Computed values

formula	space group	case	functional	remark	result	measured
PbSn4Se5	C2/m	+2.4% biaxial strain in the (001) plane, other dimensions held	r2SCAN	-	average nearest-neighbor distance 3.021 Å; shortest Pb nearest-neighbour distance 3.080 Å; maximum distance from Pb to its first-shell neighbors 3.135 Å	-
zinc nitride fluoride	Fd-3m, no. 227	-	PET-MAD-S 1.6 (machine-learned potential)	-	atomic volume 11 Å3/atom	-
CaCu2O3	Pmmn, no. 59	+3% uniaxial strain along [100]	PET-OMAD-S (machine-learned potential)	-	strain energy Es 4.632 meV atom⁻¹; uniaxial tensile stress (negative in compression) 4.058 GPa	-
Ni2Cu3Au3	P2/m, no. 10	on the lattice of Pt2Cu3Au3	r2SCAN	-	average nearest-neighbor distance 2.654 Å; ⟨d⟩ from the Ni site to its 12 NNs 2.695 Å	-
TiIr7	Fm-3m, no. 225	-	r2SCAN	-	computed electronic band gap 0.0 eV	-
Zr3SSe3Te2	P3m1	-	r2SCAN+D3(BJ)	-	lattice parameter along the a axis 3.822 Å; unit-cell parameter c 19.06 Å; D_calc 5.497 g/cm^3; average nearest-neighbor distance 2.707 Å	-
C5N4	R3c, no. 161	-	rev-vdW-DF2	doubtful	directionally averaged hole effective mass (harmonic mean) 3.071 m_e	-
Sc3IrO6	R-3, no. 148	-0.5% biaxial strain in the (0001) plane	r2SCAN	-	computed lowest direct bandgap 2.469 eV	-
FePd3Ni4	I4/mmm, no. 139	-	vdW-DF-cx	-	magnetic moment per atom 0.8 μ_B/atom	-
SnGe6Se3S2Te2	Imm2, no. 44	-	HSE06	-	computed electronic band gap 0.3 eV	-
Ni2Cu4Al9	P-3m1	at 10 GPa	MS-PBEl	-	average DOS within approximately ±0.4 eV of the Fermi level 0.218 states/eV per atom	-
CSe	Pnma, no. 62	at 0.5 GPa	GW (G0W0 from HSE06)	-	computed lowest direct bandgap 5.587 eV	-
BaSrRu2Rh4In8	P2/m, no. 10	-	HSE06	-	average DOS within approximately ±0.4 eV of the Fermi level 0.401 states/eV per atom	-
Pb4H6Cl10Si4	P-1, no. 2	at 4.5 GPa	GLLB-SC	-	conduction-band effective mass 0.62 m_e	-
IrCuAl2	Cmme, no. 67	-1.6% uniaxial strain along [010]	r2SCAN	-	lattice parameter along the a axis 5.091 Å; b lattice parameter 7.926 Å; unit-cell parameter c 5.225 Å; D_calc 9.757 g/cm^3; average nearest-neighbor distance 2.531 Å; shortest Al nearest-neighbour distance 2.523 Å	IrCuAl2 (Cmme): a = 5.065 Å (X-ray powder diffraction, on the paper's own axes)
CoPd3	P4/nmm	-	BEEF-vdW	-	computed electronic band gap 0.0 eV	-